crystal; space group; case; theory; remark; result; observed
SiGe; P3m1; +1.6% biaxial strain in the (0001) plane, other dimensions held; DFT-PBEsol; -; lowest zone-centre optic mode frequency (negative when imaginary) 54.06 cm-1; -
nickel indium antimonide (Ni2InSb); Immm; at 6 GPa; DFT-PBE; -; lowest zone-centre optic mode frequency (negative when imaginary) 89.18 cm-1; -
NiAs2 (nickel diarsenide); C2/c; +2% uniaxial strain along [001]; DFT-PBEsol; -; "strain energy per atom 5.531 meV/atom; axial stress under uniaxial loading (tensile positive) 5.183 GPa"; -
intermetallic FeMo2; P-3m1; P-3m1 order with 42% unlike pairs; r²SCAN+rVV10; doubtful: it includes the strain energy of another functional's geometry; relative energy taking the P-3m1 atomic ordering with 50% unlike-species pairs as zero 9.536 meV/atom; -
tantalum tungsten selenide (TaWSe4); P-6m2; +1.5% uniaxial strain along [11-20]; PBE+D3(BJ); -; "unit-cell parameter a 3.363 Å; c-axis lattice parameter 12.48 Å; density 9.158 g cm⁻³; average nearest-neighbor distance 2.560 Å; shortest Ta nearest-neighbour distance 2.577 Å; longest Ta bond length in the first coordination shell 2.588 Å"; unstrained W0.50Ta0.50Se2 (alloy, CdCl2 type, R-3m): density = 8.999 g/cm³ (powder, X-ray density)
intermetallic MnPtNi6; P4/mmm; -; DFT (LDA); -; magnetization M 0.64 μB per atom; -
Bi5SbTe9; -; sheet; DFT (LDA); -; ionization potential (IP) 5.58 eV; -
IrSi; F-43m; -; DFT-PBE; -; "density of states within about 0.2 eV of the Fermi energy 0.374 states/eV per atom; average electron speed at the Fermi level 8.397 10⁵ m/s"; -
Zn3Sb2O8; C2/c; -; DFT-PBE; -; computed minimum direct band gap 1.452 eV; -
Nb2Mo2SSe7; P3m1; -1% biaxial strain in the (0001) plane; optB88-vdW; -; density of states within about 0.4 eV of the Fermi energy 0.392 states/eV per atom; -
intermetallic Pt2MnGa; Fm-3m; on the lattice of Ni2MnGa; DFT-PBE; -; magnetization M 0.96 μB per atom; -
magnesium cadmium manganese sulfide (MgCd2MnS4); Pm; -; DFT-PBE; -; electron effective mass 0.16 m₀; -
In2NP; Pmc2_1; +1% uniaxial strain along [100]; DFT-PBEsol; -; lowest zone-centre optic mode frequency (negative when imaginary) 58.23 cm-1; -
rock-salt InAs; Fm-3m; -; DFT-PBEsol; without LO-TO splitting; highest optical phonon frequency at Γ 124 cm-1; InAs (zinc blende, F-43m): highest zone-centre phonon = 218.7 cm⁻¹ (300 K, micro-Raman backscattering)
CePbCuO4; I4mm; -; SevenNet-0 (machine-learned potential); -; "elastic stiffness coefficient c44 7.27 GPa; ν_H 0.252"; -
NaBiS2 (sodium bismuth sulfide); I4_1/amd; -1.2% uniaxial strain along [100]; MACE-MPA-0 (machine-learned potential); -; "strain energy per atom 1.217 meV/atom; axial stress under uniaxial loading (tensile positive) -1.374 GPa"; -
C15 HfV2; Fd-3m; +2% biaxial strain in the (001) plane; DFT-PBEsol; -; computed E_g 0.00 eV; unstrained HfV2 (C15 Laves (MgCu2 type), Fd-3m): band gap = 0 eV (a metal, no gap)
indium gallium selenide (InGaSe3); R3c; -; DFT-PBE; -; "density 5.709 g cm⁻³; average nearest-neighbor distance 2.576 Å; unit-cell parameter a 6.806 Å; c-axis lattice parameter 18.34 Å; average Se-site bond length (4 nearest neighbors) 2.734 Å"; -
fluorite-type lanthanum dihydride; Fm-3m; -; PET-OMAD-S (machine-learned potential); without LO-TO splitting; highest optical phonon frequency at Γ 788 cm-1; -
ScBN2; P3m1; -; optB88-vdW; -; electron effective mass 1.02 m₀; -
3C-silicon carbide; -; +2% uniaxial strain along [001], other dimensions held; Tersoff (force field); without LO-TO splitting; highest optical phonon frequency at Γ 977 cm-1; unstrained SiC (3C (zinc blende), F-43m): highest zone-centre phonon = 797.5 cm⁻¹ (292 K, FTIR reflectance)
BaSeTe; Cc; -; DFT-PBEsol; -; formation energy per atom -1.25 eV per atom; -
tantalum niobium carbide (TaNb6C7); P-6m2; -; PET-MAD-S 1.6 (machine-learned potential); without LO-TO splitting; highest optical phonon frequency at Γ 598 cm-1; -
cobalt copper telluride (CoCuTe3); C2/m; -; rev-vdW-DF2; -; "density of states within about 0.2 eV of the Fermi energy 0.799 states/eV per atom; spin polarization around the Fermi energy -21.62 %; largest local magnetic moment (spin contribution) 0.594 μ_B"; -
TaO2 (tantalum dioxide); Fm-3m; at 6 GPa; DFT-r2SCAN; -; "density of states within about 0.2 eV of the Fermi energy 1.355 states/eV per atom; average electron speed at the Fermi level 1.889 10⁵ m/s"; -
MoO3 (molybdenum trioxide); -; 2D slab, -1% uniaxial strain in its plane, at right angles to a shortest lattice vector; DFT-PBE; -; ionization potential (IP) 8.41 eV; -
platinum germanide (PtGe4); Ccce; -; rev-vdW-DF2; -; density of states within about 0.2 eV of the Fermi energy 0.271 states/eV per atom; -
Cr2SbCl; R-3m; -; PET-OMat-S (machine-learned potential); -; "modulus of rigidity (Hill average) 7.07 GPa; Hill Young's modulus E_H 20.17 GPa; elastic stiffness coefficient c11 55.49 GPa; elastic stiffness coefficient c12 41.58 GPa; elastic stiffness coefficient c13 39.09 GPa; elastic stiffness coefficient c33 62.19 GPa"; -
LaAlO3; Imma; -; PBE+D3; -; volume per atom 11.0 Å³ per atom; LaAlO3 (Pm-3m): volume = 11.11 Å³/atom (diffraction)
Sn3Si7; R3m; +3% uniaxial strain along [11-20]; PET-OMAD-S (machine-learned potential); -; volume per atom 24.3 Å³ per atom; -
Zr2NbVSi4; Pmmm; -; rSCAN; -; density of states within about 0.2 eV of the Fermi energy 0.553 states/eV per atom; -
ilmenite-type zinc metastannate; -; -; HSE06@PBE; -; computed E_g 3.25 eV; optical gap = 3.7 eV (at an unstated temperature, by optical absorption)